Simulation summary

Hf2RhNi (P4/mmm) by vdW-DF-cx (remark: without LO-TO splitting) → ω_max(Γ) 170 cm-1
chalcopyrite silver selenogallate by MACE-MPA-0 (machine-learned potential) (remark: without LO-TO splitting) → ω_max(Γ) 215 cm-1; vs lab value: highest zone-centre phonon = 252 cm⁻¹ (by infrared spectroscopy)
Al1 Ga1 In2 P4 (P3m1, #156), at 6 GPa by HSE06 (remark: without LO-TO splitting) → ω_max(Γ) 478 cm-1
CdMg4S4Se (I-4m2), -1.5% biaxial strain in the (110) plane by PBEsol (remark: without LO-TO splitting) → ω_max(Γ) 391 cm-1
Mo4 Ta1 W1 (Cmmm, #65) by PBEsol (remark: without LO-TO splitting) → ω_max(Γ) 278 cm-1
Ag1 Au3 (Pmm2, #25) by EAM (force field) (remark: without LO-TO splitting) → ω_max(Γ) 151 cm-1
Bi2 Cd1 Ge1 (I4̄2d, #122) by r2SCAN (remark: without LO-TO splitting) → ω_max(Γ) 186 cm-1
Cs1 In2 Rb1 Se4 (P6̄m2, #187), in the RbCsSc₂Se₄ lattice by r2SCAN (remark: without LO-TO splitting) → ω_max(Γ) 218 cm-1
Ag1 Br5 Pb2 (C2/c, #15), at 1.5 GPa by r2SCAN (remark: without LO-TO splitting) → ω_max(Γ) 143 cm-1
In2 Li1 Na1 Te4 (I4̄, #82) by r2SCAN (remark: without LO-TO splitting) → ω_max(Γ) 263 cm-1
O3 Se1 Sn1 Sr2 (Ama2, #40) by r2SCAN (remark: without LO-TO splitting) → ω_max(Γ) 655 cm-1
Cr6 Si1 Zn1 (P4/mmm, #123) by r2SCAN (remark: doubtful; without LO-TO splitting) → ω_max(Γ) 347 cm-1
Ag1 Rh1 S2 (P3̄m1, #164), in the NaRhS₂ lattice by PBEsol (remark: without LO-TO splitting) → ω_max(Γ) 293 cm-1
B2 Fe1 Mn3 (Fmm2, #42), +2% equibiaxial strain in (001) by PBEsol (remark: without LO-TO splitting) → ω_max(Γ) 625 cm-1
Co1 Cu5 (P4/mmm, #123) by HSE06 (remark: without LO-TO splitting) → ω_max(Γ) 234 cm-1
Be4 O7 Te1 (F4̄3m, #216) by PBEsol (remark: without LO-TO splitting) → ω_max(Γ) 965 cm-1